First-principles data

| formula | space group | theory | calculated bandgap [eV] | lab value |
|---|---|---|---|---|
| rhombohedral CaSnO₃ | R3̄ | HSEsol | 4.92 | band gap 4.4 eV (powder, optical absorption) |